Simulation summary

* orthorhombic NiTe₂ (space group Pnnm, #58): HSE06 hybrid DFT volume 22.5 Å³/atom; vs measured: NiTe2 (P-3m1): volume 22.94 Å³/atom (diffraction)
* orthorhombic AgRhSnS₄ (space group Imma, #74): HSE06 hybrid DFT calculated band gap 1.65 eV
* rhombohedral InGa₅BP₇ (space group R3m, #160): HSE12s mean electron mass 0.23 m_e
* cubic Na₃PTe₄ (space group I-43m, #217): r2SCAN meta-GGA volume 30.6 Å³/atom